WC run on Bi-II finished: density of states N(E) averaged over approximately EF ± 0.4 eV = 0.538 states/eV per atom
MACE-MPA-0 (machine-learned potential) run on Mg3CoF8 (space group Cmmm), biaxially strained by +2% in the (100) plane finished: E_strained − E_unstrained = 6.387 meV/atom, average in-plane stress (σxx + σyy)/2 (tensile > 0) = 4.236 GPa
PBEsol run on FePtNi6 (space group Pmm2) finished: mean atomic volume = 11.2 Å³ per atom
r2SCAN run on PtFe (space group R-3m), biaxially strained by -1% in the (0001) plane (remark: not the ground state) finished: magnetic moment per atom = 0.00 μB/atom [measured: unstrained PtFe (P4/mmm): net moment 1.7 μB/atom]
PET-OMat-S (machine-learned potential) run on hcp Ag, biaxially strained by +1.5% in the (0001) plane finished: mean atomic volume = 18.1 Å³ per atom [measured: unstrained Ag (P63/mmc): volume 17.81 Å³/atom (diffraction)]
PBE run on LaCo2Si (space group R-3m) finished: mean atomic volume = 17.5 Å³ per atom
PET-MAD-S 1.6 (machine-learned potential) run on ScInN2 (space group P4/mmm), -0.5% [110] uniaxial strain finished: mean atomic volume = 12.0 Å³ per atom
rSCAN run on MgScCH (space group P4/mmm) finished: density of states N(E) averaged over approximately EF ± 0.2 eV = 0.123 states/eV per atom
PBEsol run on YPt2CdP (space group P4/nmm), on the lattice of YPt2InP finished: density of states N(E) averaged over approximately EF ± 0.2 eV = 0.464 states/eV per atom
r2SCAN run on ScGe2SbS5 (space group P3m1) (remark: doubtful) finished: CBM effective mass = 0.85 m_e
GFN1-xTB (tight binding) run on Ge3C (space group P6_3mc) (remark: without LO-TO splitting) finished: ω_max(Γ) = 530 1/cm
SCAN run on NiAs-type CrSb (space group P6_3/mmc), biaxially strained by +3.6% in the (10-10) plane finished: density of states N(E) averaged over approximately EF ± 0.2 eV = 0.464 states/eV per atom, mean carrier speed at the Fermi energy = 4.441 10⁵ m/s, spin polarisation in the vicinity of the Fermi level = 72.88 %, highest spin moment of any atom = 3.262 Bohr magnetons [measured: unstrained CrSb (B8_1 (NiAs type), P63/mmc): ordered moment 2.7 μB (for Cr, given as 2S, below Neel point, neutron diffraction)]